Computed values

| formula | space group | system | functional | remark | atomic volume [A^3/atom] | lab value |
|---|---|---|---|---|---|---|
| FeHf₃Ni₂ | P4/mmm | - | PBEsol | - | 15 | - |
| ordered Mg₀.₈Zn₀.₂S | R3m | - | r2SCAN | - | 22 | - |
| WTi2S6 | P-31m | - | PBEsol | - | 18 | - |
| CoSe₅Ta | Cmcm | +0.75% uniaxial strain along [100] | r2SCAN+rVV10 | - | 21 | - |
| thoreaulite (O₆SnTa₂) | - | -2% uniaxial strain along [010] | r2SCAN | - | 13 | unstrained O6SnTa2 (Cc): volume 12.85 Å³/atom (diffraction) |
| Ga₂O₅Si | Pnma | - | MACE-MPA-0 (machine-learned potential) | - | 12 | - |
| ordered YSi₁.₂₅Ge₀.₇₅ | C2 | - | r2SCAN | - | 20 | - |
| Ta7Cr | Pmmm | - | PBEsol | - | 17 | - |
| RuScZr | Pmmm | - | PBEsol | - | 18 | - |
| FeCoAl2 | I4/mmm | - | LDA | - | 11 | - |
| CaGe₄LaRu₄ | P4/mmm | - | PET-OMat-S (machine-learned potential) | - | 19 | - |
| Co5Ga3 | Cmmm | - | PET-OMat-S (machine-learned potential) | - | 12 | - |
| Se₄Te₂W₂Zr | P3m1 | - | r2SCAN+rVV10 | - | 24 | - |
| GaHg₃Sr | I4mm | - | PBEsol | - | 25 | - |
| C10H6In2F4N4 | C2/m | - | r2SCAN+D3(BJ) | - | 12 | - |
| Ni₂RuSc₄Zn | R3̄m | - | r2SCAN | - | 16 | - |
| HgPb₂SnTe₄ | P2/m | - | PBEsol | - | 31 | - |
| Hg₄Se₂Te₃Zn | C2/m | - | PBEsol | - | 25 | - |
| Ag₆O₆Se | R3̄ | +2% biaxial strain in the (11-20) plane | PET-OMat-S (machine-learned potential) | - | 15 | - |
| ordered Ga₀.₈₇₅Al₀.₁₂₅N | Cm | - | PBEsol | - | 11 | - |
| Li₂MgS₄Si | I4̄ | -1% biaxial strain in the (001) plane | r2SCAN | - | 20 | - |
| Hg₂Te₃Zn | I4/mmm | - | PBEsol | - | 26 | - |
| Fe₆GeIn | P4/mmm | - | r2SCAN | - | 13 | - |
| LaPd₆Zr | P4/mmm | +1.5% uniaxial strain along [100] | MACE-MPA-0 (machine-learned potential) | - | 18 | - |
| C₇H₈O₂Te | P1̄ | at 4 GPa | rVV10 | - | 9 | - |
| Li₄N₂Ni | Immm | - | r2SCAN+rVV10 | not the ground state | 12 | - |
| C₄H₈N₂O₄ | C2/m | - | LDA | - | 9 | volume 9.35 Å³/atom (diffraction) |
| CaSn₄Tl | Immm | - | PET-OMat-S (machine-learned potential) | doubtful: it relaxed to a cell whose proportions differ from the given one's by over 8% | 29 | - |
| HfS₄Sn | C2/m | - | r2SCAN+D3(BJ) | - | 23 | - |
| BiO2 | P42/mnm | - | PBEsol | - | 15 | BiO2 (P21/m): volume 23.80 Å³/atom (298 K, diffraction) |
| AsPd₂Te | P6̄m2 | - | HSE06 | - | 19 | - |
| Cu₄Ti₃ | I4/mmm | +1.2% biaxial strain in the (001) plane | r2SCAN | - | 14 | unstrained Cu4Ti3 (I4/mmm): volume 13.86 Å³/atom (diffraction) |